Computed values

We ran optB88-vdW on Si on the N site in triclinic VNCl4 in P-1 (1 in 6) and found that its net magnetic moment of the simulation cell (spin only) is 3 Bohr magnetons and its highest spin moment of any atom is 1.988 Bohr magnetons.
We ran DFT-HSE06 on the (11-20) surface of rhombohedral Ca2BiSb in R3m (4.9 Å film) and found that its CBM depth below vacuum is 3.4 eV.
We ran HSE06+D3(BJ) on a neutral S vacancy (site 2 of 4) in triclinic AuAsS4 in P-1 (36-atom cell, from the pure elements) (remark: doubtful: it includes the strain energy of another functional's geometry) and found that its defect formation enthalpy ΔHf is 1.5 eV.
We ran SevenNet-0 (machine-learned potential) on As on the P site (4-fold site) in tetragonal ThCo2P2 in P4/nmm (1 in 12) and found that its substitution energy is 0.7 eV.
We ran MS0 on VTaO4 in C2/m and found that its highest spin moment of any atom is 1.827 Bohr magnetons.
We ran DFT-PBEsol on the (100) surface of monoclinic CaTl2Br4 in C2/m (6.1 Å film) and found that its CBM depth below vacuum is 3.0 eV.
When neutral O in an interstitial position in trigonal Ta4Al2CN in P-3m1 (32-atom cell) is calculated with DFT-r2SCAN, the maximum change in position of a host atom is 0.062 Å.
We ran MACE-MPA-0 (machine-learned potential) on the (001) surface of monoclinic CoPtSi2 in P2_1 (14.1 Å film) and found that its γ_surf is 1.2 J/m^2.
We ran DFT-HSE06 on Cd substituting for Ga (next to 1 Se and 3 Te) in Ga2SeTe2 in Cm (1 in 12) and found that its calculated widest gap in the density of states around EF is 0.562 eV and its calculated ε(lowest unoccupied) − ε(highest occupied) is 0.000 eV. Experiment gives undoped Ga2SeTe2 (defect zincblende, vacancies without long-range order, F-43m) a band gap of 1.27 eV (optical transmission and reflectance).
We ran LAK on a neutral Sr vacancy in trigonal SrHfB2C2 in P-3m1 (24-atom cell, from the pure elements) (remark: doubtful: it includes the strain energy of another functional's geometry) and found that its defect formation enthalpy ΔHf is -2.4 eV.
We ran DFT-HSE06 on Ta on the Y site in y-YPS (1 in 8) and found that its substitution energy is 6.2 eV.
When Ag on the In site in hexagonal Y3Rh3In2 in P6_3/mcm (1 in 8) is calculated with PET-OMAD-S (machine-learned potential), the substitution energy is 0.7 eV.
When Y4Si5Ge in C2/m is calculated with vdW-DF-cx, the calculated electronic band gap is 0.0 eV.
We ran r²SCAN+rVV10 on Sc substituting for Ti in TiSn3S2Se6 in P3m1 (1 in 4) (remark: doubtful) and found that its substitution energy is -0.9 eV.
We ran BEEF-vdW on tetragonal La8GeSe7 in I4/mmm and found that its N(E) within ~0.4 eV of EF is 0.650 states/eV per atom.
We ran DFT-PBEsol on W on the Ta site (site 1 of 2) in trigonal Ta2TiSiC4 in P3m1 (1 in 8) and found that its substitution energy is 1.1 eV.
When monoclinic BaRh4SO7 in Cm (close pair) is calculated with PET-OMat-S (machine-learned potential) (remark: doubtful: the cells may differ in a second way, such as a distortion that only some of them made, so their differences needn't come from the stated change), the E_int of the pair (< 0 for attraction) is -0.145 eV.
We ran r²SCAN+D3(BJ) on trigonal RbPtO6I in P312 (remark: doubtful) and found that its hole effective mass mh* harmonically averaged over directions is 9.273 m_0.
We ran DFT-HSE06 on tetragonal ordered TiIn0.5Ga0.5 in P4/mmm and found that its N(E) within ~0.4 eV of EF is 0.482 states/eV per atom.
When the (100) surface of tetragonal BaAu2Ga2 in I4/mmm (4.5 Å film) is calculated with WC (remark: doubtful: it includes the strain energy of another functional's geometry), the γ_surf is 1.0 J/m^2.
We ran BLYP on a neutral native Ge interstitial in monoclinic Ir3PtGe4 in Pm (32-atom cell, from the pure elements) (remark: doubtful: it includes the strain energy of another functional's geometry) and found that its defect formation enthalpy ΔHf is 5.4 eV.
We ran DFT-PBEsol on rhombohedral Ag5Cu3 in R3m (remark: without LO-TO splitting) and found that its highest optical phonon frequency at Γ is 239 cm⁻¹.
We ran r²SCAN-L on orthorhombic Nb2V3Tl in Amm2 (remark: doubtful: it includes the strain energy of another functional's geometry) and found that its energy relative to the composition-weighted average of V5Tl and Nb5Tl in their Cmmm forms is 62.55 meV per atom.
We ran DFT (LDA) on the (100) surface of tetragonal ScFe4As2 in P4_2/mnm (10.4 Å film) (remark: doubtful: it includes the strain energy of another functional's geometry) and found that its γ_surf is 2.2 J/m^2.
When a neutral Nb vacancy (site 4 of 5) in tetragonal Nb14WFe in P4/mmm (32-atom cell) is calculated with DFT-PBEsol, the N(E) within ~0.4 eV of EF is 1.095 states/eV per atom, the degree of spin polarisation around EF is -0.71 % and the highest spin moment of any atom is 0.375 Bohr magnetons.
We ran DFT (LDA) on a neutral Cd vacancy (site 1 of 6) in Cd6S4SeTe in P3m1 (36-atom cell, from the pure elements) (remark: doubtful: it includes the strain energy of another functional's geometry) and found that its defect formation enthalpy ΔHf is 3.9 eV.
When the (100) surface of tetragonal ScZr2Ni2 in P4/mbm (10.9 Å film) is calculated with r²SCAN+rVV10, the N(E) within ~0.2 eV of EF is 0.860 states/eV per atom.
When the (100) surface of tetragonal Ti2IrSi2 in P4/mbm (9.1 Å film) is calculated with HISS (remark: doubtful: it includes the strain energy of another functional's geometry), the γ_surf is 2.6 J/m^2.
We ran PET-MAD-S 1.6 (machine-learned potential) on tetragonal Hf4P5 in I4/m and found that its elastic constant C44 is 55.01 GPa, its maximum zone-centre vibrational frequency of the computational cell is 382.5 cm⁻¹, its Poisson's ratio (Voigt–Reuss–Hill average) is 0.198, its polycrystalline longitudinal sound velocity is 5.060 km/s, its transverse wave speed cT in a polycrystalline solid is 3.104 km/s and its Debye temperature (elastic) is 381.0 K.
When a neutral Ti vacancy (next to 4 Al, 6 Cu and 4 Ti) in monoclinic Ti2CoCu3Al2 in Pm (32-atom cell) is calculated with HISS, the N(E) within ~0.4 eV of EF is 0.358 states/eV per atom.
When Pt on the Au site (site 1 of 2) in tetragonal Pd12Au3Sb in P4/mmm (1 in 6) is calculated with DFT-r2SCAN, the lattice constant a is 3.996 Å, the lattice parameter c is 15.65 Å, the average of the 12 shortest interatomic distances from the doping site is 2.779 Å and the atomic volume change ΔΩ/Ω0 is -0.435 %.
When Ti3W3Al2 in R32 is calculated with OFR2, the N(E) within ~0.4 eV of EF is 1.019 states/eV per atom.